We ran HSE06+D3 on N in P6<sub>3</sub>/mmc (remark: doubtful: two programs disagree under rev-vdW-DF2) and found that its lattice constant c is 7.424 Å. When N (P63/mmc) is measured, a = 4.042, c = 6.601 Å (β, hexagonal close-packed).
When Cd<sub>2</sub>Pb<sub>3</sub>S<sub>5</sub> in I4/mmm (+0.75% (100) biaxial strain) is calculated with HSE06 hybrid DFT, the lattice constant c is 28.54 Å, the D<sub>calc</sub> is 6.825 g/cm^3, the average distance from each atom to its closest neighbor is 2.721 Å, the minimum first-shell coordination distance d<sub>min</sub> of Cd is 2.584 Å, the maximum distance from Cd to its first-shell neighbors is 2.931 Å and the (100) out-of-plane strain is -0.614 %.
We ran GGA-PBEsol on NiPt<sub>2</sub>Fe in P4/mmm (under uniaxial strain of +0.5% in the [100] direction) and found that its lattice constant c is 3.626 Å, its D<sub>calc</sub> is 15.87 g/cm^3, its average distance from each atom to its closest neighbor is 2.627 Å, its minimum first-shell coordination distance d<sub>min</sub> of Fe is 2.627 Å, its maximum distance from Fe to its first-shell neighbors is 2.698 Å and its mean lateral strain ε<sub>lat</sub> is -0.181 %. As measured, unstrained NiPt2Fe (ferronickelplatinum, P4/mmm) has a = 3.871, c = 3.635 Å and a density of 15.39 g/cm³.
When TiAl3-type Pd<sub>3</sub>Ta (under uniaxial strain of +2.4% in the [100] direction) is calculated with r2SCAN meta-GGA, the lattice constant c is 7.972 Å, the D<sub>calc</sub> is 13.54 g/cm^3, the average distance from each atom to its closest neighbor is 2.765 Å, the minimum first-shell coordination distance d<sub>min</sub> of Ta is 2.762 Å, the maximum distance from Ta to its first-shell neighbors is 2.831 Å and the mean lateral strain ε<sub>lat</sub> is -0.892 %. Experiment gives unstrained Pd3Ta (I4/mmm) a = 3.88, c = 7.978 Å (diffraction).
We ran r2SCAN meta-GGA on Al<sub>2</sub>CuNiRu<sub>2</sub> in P4mm (under uniaxial strain of +1% in the [100] direction) and found that its lattice constant c is 17.19 Å, its D<sub>calc</sub> is 8.302 g/cm^3, its average distance from each atom to its closest neighbor is 2.528 Å, its minimum first-shell coordination distance d<sub>min</sub> of Ni is 2.468 Å, its maximum distance from Ni to its first-shell neighbors is 2.988 Å and its mean lateral strain ε<sub>lat</sub> is -0.369 %.
When ordered Ge<sub>0.5</sub>Sn<sub>0.5</sub>S<sub>0.25</sub>Te<sub>0.625</sub>Se<sub>0.125</sub> in P2/m (+3% (001) biaxial strain) is calculated with r2SCAN meta-GGA (remark: doubtful), the lattice constant c is 13.74 Å, the average distance from each atom to its closest neighbor is 2.956 Å, the minimum first-shell coordination distance d<sub>min</sub> of S is 2.804 Å, the maximum distance from S to its first-shell neighbors is 2.879 Å and the (001) out-of-plane strain is -2.659 %.
We ran GGA-PBEsol on ordered AmOBr<sub>0.5</sub>Cl<sub>0.5</sub> in P4mm (+2% (100) biaxial strain) and found that its lattice constant c is 7.224 Å, its D<sub>calc</sub> is 9.371 g/cm^3, its average distance from each atom to its closest neighbor is 2.561 Å, its minimum first-shell coordination distance d<sub>min</sub> of Br is 3.192 Å, its maximum distance from Br to its first-shell neighbors is 3.450 Å and its (100) out-of-plane strain is -1.391 %.
When Pt<sub>6</sub>Ta<sub>7</sub> in R-3m (under uniaxial strain of -0.5% in the [11-20] direction) is calculated with r2SCAN meta-GGA, the lattice constant c is 27.73 Å, the D<sub>calc</sub> is 18.65 g/cm^3, the average distance from each atom to its closest neighbor is 2.675 Å, the minimum first-shell coordination distance d<sub>min</sub> of Pt is 2.562 Å, the maximum distance from Pt to its first-shell neighbors is 3.174 Å and the mean lateral strain ε<sub>lat</sub> is 0.122 %.